Benchmark for Zn3(PO4)2 (C2/c)

### Density
| source | value | notes |
|---|---|---|
| r2SCAN+rVV10 | 4.24 g/cm³ | calculated |
| HSE06 | 3.46 g/cm³ | calculated |
| PBE | 3.586 g/cm³ | calculated |
| expt. | 3.83 g/cm³ | monoclinic |

### Volume
| source | value | notes |
|---|---|---|
| PBE | 13.73 Å³/atom | calculated |
| PET-OMat-S (machine-learned potential) | 13.73 Å³/atom | calculated |
| r2SCAN+rVV10 | 11.64 Å³/atom | calculated |
| HSE06 | 14.25 Å³/atom | calculated |
| MACE-MPA-0 (machine-learned potential) | 13.81 Å³/atom | calculated |
| expt. | 12.80 Å³/atom | diffraction |